Computed values

Task: estimate the PBE result for ClCsO3 (R3m) ((11-20) in-plane biaxial strain of -1.5%).
Answer: lowest optical phonon at the zone centre (negative if imaginary) 58.99 cm⁻¹, mean electronic relative permittivity 2.406 and long-wavelength refractive index (mean over directions) 1.551
Experiment gives unstrained ClCsO3 (R3m) a refractive index of 1.587 (powder, at 589 nm, in the basal plane, grain immersion in white light).

Task: estimate the BLYP result for LiScSTe (Pmm2) (remark: without LO-TO splitting).
Answer: top optical phonon 363 cm-1

Task: estimate the LDA result for O6SeSn3 (P-1) ((001) in-plane biaxial strain of +0.8%).
Answer: mean electron mass 0.63 m_e

Q: What does PBE give for beta-AlGaO3 (C2/m) ((010) in-plane biaxial strain of +3.6%)?
A: The volume is 11.0 Å³/atom.

Task: estimate the PW91 result for Al8C3Si3 (C2/m) (remark: doubtful: it includes the strain energy of another functional's geometry).
Answer: energy of formation 0.17 eV/atom

Task: estimate the PET-OMat-S (machine-learned potential) result for Cr2SeTe (P-3m1).
Answer: energy of formation -0.14 eV/atom

Task: estimate the PET-OMAD-S (machine-learned potential) result for GeMgN2 (R3m) (P = 15 GPa) (remark: without LO-TO splitting).
Answer: top optical phonon 879 cm-1

Q: What does MACE-MPA-0 (machine-learned potential) give for cubic double perovskite CrO6ReSr2?
A: The volume is 12.4 Å³/atom.

Task: estimate the GW (G₀W₀@PBE) result for 1T-HfSe2 (P-3m1).
Answer: calculated band gap 0.95 eV
In the lab, it shows a band gap of 1.13 eV.

Q: What does PET-MAD-S 1.6 (machine-learned potential) give for Cd3SeTe2 (P3m1)?
A: The energy of formation is -0.63 eV/atom.

Task: estimate the HSE06@PBE result for GaInS2 (P-6m2) (ε_[1-100] = -2.25%, uniaxial).
Answer: calculated band gap 1.96 eV

Q: What does HSE06@PBE give for Ge3SnO8 (C2/m)?
A: The calculated band gap is 3.14 eV.

Q: What does rVV10 give for Ru3TaTi2 (P4/mmm) (remark: doubtful)?
A: The density of states within about 0.2 eV of the Fermi level is 0.559 states/eV per atom.

Task: estimate the r2SCAN result for Ca4CBr4 (I4/mmm).
Answer: volume 25.1 Å³/atom

Q: What does PBE give for ZnGeN2 (P3m1) (+2.4% uniaxial strain along [11-20], other dimensions held)?
A: The lowest optical phonon at the zone centre (negative if imaginary) is 119.3 cm⁻¹.

Q: What does PBEsol give for HfSi8V3 (Amm2)?
A: The lattice constant a is 7.147 Å, the lattice constant b is 3.466 Å, the lattice constant c is 13.12 Å, the density is 5.683 g/cm³, the mean distance to the nearest neighbour is 2.460 Å and the shortest distance from Hf to its first shell of neighbours is 2.630 Å.

Q: What does PBEsol give for 211 MAX phase AlCNb2 (remark: without LO-TO splitting)?
A: The top optical phonon is 655 cm-1.

Task: estimate the LAK result for B-O5Ta2 (C2/c) (remark: doubtful: it includes the strain energy of another functional's geometry).
Answer: energy relative to the Cm structure -80.63 meV/atom

Task: estimate the PBEsol result for BaO6SnZr2 (Pmm2).
Answer: energy of formation -2.93 eV/atom

Q: What does PBEsol give for thiospinel CuS4V2 (P = 6 GPa)?
A: The density of states within about 0.4 eV of the Fermi level is 0.738 states/eV per atom and the largest spin moment on one atom is 0.000 μB.

Task: estimate the SevenNet-l3i5 (machine-learned potential) result for WMoC (I-4m2) (-1.6% uniaxial strain along [110]).
Answer: volume 12.6 Å³/atom

Q: What does PBEsol give for Na2Ba2H3F3 (P-4m2) (at 12 GPa)?
A: The calculated smallest direct gap is 3.645 eV.

Task: estimate the PBEsol result for AlCu3In2O6 (C2/m) ((010) in-plane biaxial strain of +3%).
Answer: longest distance from In to its first shell of neighbours 2.232 Å and strain normal to the (010) plane -2.472 %

Q: What does PBE give for Ag2InMg (Fm-3m)?
A: The volume is 19.4 Å³/atom.

Task: estimate the PBE+U result for F4Na2Ni (Pbam).
Answer: lattice constant a 5.614 Å, lattice constant b 9.744 Å and lattice constant c 3.164 Å

Q: What does PBEsol give for AlMg (R-3m) (remark: without LO-TO splitting)?
A: The top optical phonon is 306 cm-1.

Task: estimate the PBE result for HfS4Ti (Cmmm) ((001) in-plane biaxial strain of +4.5%).
Answer: volume 22.7 Å³/atom

Task: estimate the RPBE result for TaW2Nb (F-43m).
Answer: density of states within about 0.2 eV of the Fermi level 0.665 states/eV per atom and mean Fermi velocity 7.059 10⁵ m/s

Task: estimate the LDA result for CdCl6Cs2Sn (P4/mmm).
Answer: volume 29.6 Å³/atom

Task: estimate the vdW-DF-cx result for GeSiVZr (Pmm2) ((001) in-plane biaxial strain of -2.4%).
Answer: density of states within about 0.2 eV of the Fermi level 0.890 states/eV per atom, energy relative to the unstrained cell 13.76 meV/atom and mean in-plane stress, positive in tension -5.798 GPa

Q: What does PBE+D3(BJ) give for GaIn3Se4 (P3m1)?
A: The lowest optical phonon at the zone centre (negative if imaginary) is 18.56 cm⁻¹.

Task: estimate the PBE result for AsO10PSb2 (C2) (ε_[001] = -0.75%, uniaxial).
Answer: calculated band gap 2.20 eV